Zr₄RuRh [P4/mmm, No. 123] was studied in hybrid DFT (HSE06), where its calculated energy gap equals 0.0 eV.
Within hybrid DFT (HSE06), WSnO₄ [Cmmm, No. 65] is found to have a calculated energy gap of 0.0 eV. Experiment gives WSnO4 (β (cubic), P213) a band gap of 2.7 eV (direct, approximate).
Within GW (G₀W₀@r²SCAN), InGa₃NP₂As [Pmm2, No. 25] (+3% (001) biaxial strain) is found to have a calculated energy gap of 0.7 eV.
Within HISS, In₃Ga₂P₂Sb₃ [C2, No. 5] (+0.8% (010) biaxial strain) is found to have a calculated energy gap of 1.3 eV.
Within DD-RSH-CAM, double perovskite NaLa₂TaO₆ (+0.75% shear deformation between [010] and [100]) is found to have a calculated energy gap of 7.1 eV.
Within HISS, PbSnSSe [P2/m, No. 10] is found to have a calculated energy gap of 0.2 eV.
MgZn3S4 [P-4m2] was studied in QSGW, where its calculated energy gap equals 4.5 eV. When Zn0.75Mg0.25S (alloy, P63mc) is measured, the band gap is 3.95 eV (film, 300 K, optical transmission).
Within hybrid DFT (HSE06), barium triselenide (BaSe₃) [P-42₁m, No. 113] (+2.4% [100] uniaxial strain) is found to have a calculated energy gap of 1.8 eV. When unstrained BaSe3 (P-421m) is measured, the band gap is 1.6 eV (powder, optical absorption edge).
Cs₂WOCl₅ [I4mm, No. 107] was studied in HSEsol, where its calculated energy gap equals 0.0 eV.
KAgZn₃O₄ [Cm, No. 8] ((010) biaxial strain, ε∥ = +2.4%, ε⊥ = 0) was studied in HLE17, where its calculated energy gap equals 1.2 eV.
Cu₂CdSnSTe₃ [Cm, No. 8] (under 1 GPa pressure) was studied in HISS+SOC, where its calculated energy gap equals 1.1 eV.
Within WC, TaWCN [P-6m2, No. 187] is found to have a calculated energy gap of 0.0 eV.
Within hybrid DFT (HSE06), NbFePt₂ [P4/mmm, No. 123] is found to have a calculated energy gap of 0.0 eV.
Within hybrid DFT (HSE06), KNaZn2P2 [P4mm] is found to have a calculated energy gap of 1.5 eV.
Within DFT (r2SCAN), ordered Sr₀.₇₅Ca₀.₂₅F₂ [I4/mmm, No. 139] is found to have a calculated energy gap of 7.6 eV.
Within TPSSh, BaHfV₂O₈ [P-3m1, No. 164] (-1% (10-10) biaxial strain) is found to have a calculated energy gap of 4.1 eV.
Within HSE12, TaNbAu [P4/nmm] is found to have a calculated energy gap of 0.0 eV.
Within DFT (PBEsol), YGa₃Al₂ [P-3m1, No. 164] is found to have a calculated energy gap of 0.0 eV.
KLi₂F₃ [Immm, No. 71] was studied in MS1, where its calculated energy gap equals 8.1 eV.
InSiTe₃ [P-31m, No. 162] was studied in rVV10 (remark: doubtful: the gap is so narrow that the bands may be crossed or inverted), where its calculated energy gap equals 0.1 eV.
Within DD-r²SCANH, CaHOF [R3m] is found to have a calculated energy gap of 9.6 eV.
Within DFT (r2SCAN), K₂Li₄BiAs [Pmm2, No. 25] is found to have a calculated energy gap of 0.8 eV.
Within rVV10, HfZr2Ti3Nb3Ga3 [Cmm2] is found to have a calculated energy gap of 0.0 eV.
Within RS-DDH, RbFeF6 [R-3m] (on the lattice of RbRuF6) is found to have a calculated energy gap of 6.0 eV.